First-principles data

Pb4MnSe2Te3 (I4mm), +2.4% biaxial strain in the (001) plane by PBEsol (remark: not the ground state) => V/N 30.9 Å3/atom
In3GaP2As2 (Amm2) by MACE-MPA-0 (machine-learned potential) => V/N 26.7 Å3/atom
ordered Sc$_{2}$Al$_{0.5}$In$_{0.5}$Si$_{2}$ (#83) by PET-MAD-S 1.6 (machine-learned potential) => V/N 18.1 Å3/atom
Cu$_{2}$GeSTe$_{3}$Zn (#38) by WC => V/N 25.2 Å3/atom
Bi$_{2}$CaO$_{8}$Sn (#65) by MACE-MPA-0+D3(BJ) (machine-learned potential) => V/N 13.9 Å3/atom
Al$_{6}$AsN$_{3}$P$_{2}$ (#25), at 4 GPa by PBEsol => V/N 12.1 Å3/atom
CuF$_{4}$Ge (#15), at 3 GPa by PBEsol => V/N 12.2 Å3/atom
BDyPRu$_{2}$ (#63) by HSE06 => V/N 14.7 Å3/atom
Mg4RuCu3 (P4/mmm) by r²SCAN-L => V/N 15.1 Å3/atom
CaSnO3 (P4/mbm) by rigid-ion Morse (force field) => V/N 12.6 Å3/atom; vs observed: CaSnO3 (Pm-3m): volume 10.97 Å³/atom (diffraction)
AgAl$_{4}$Cu$_{2}$ (#166), at 8 GPa by PBEsol => V/N 13.8 Å3/atom
Na3TaF8 (C2/c), at 4 GPa by r2SCAN => V/N 11.3 Å3/atom; vs observed: Na3TaF8 (C2/c) at ambient pressure: volume 12.42 Å³/atom (diffraction)
CuGa$_{2}$Pd (#123) by PBEsol => V/N 13.8 Å3/atom
MgAuBi (P63/mmc) by PBEsol => V/N 22.5 Å3/atom
AlNi2Cu5 (C2/m), at 5 GPa by PBEsol => V/N 11.0 Å3/atom
Al$_{3}$Cu$_{2}$Ni (#123) by r2SCAN => V/N 12.5 Å3/atom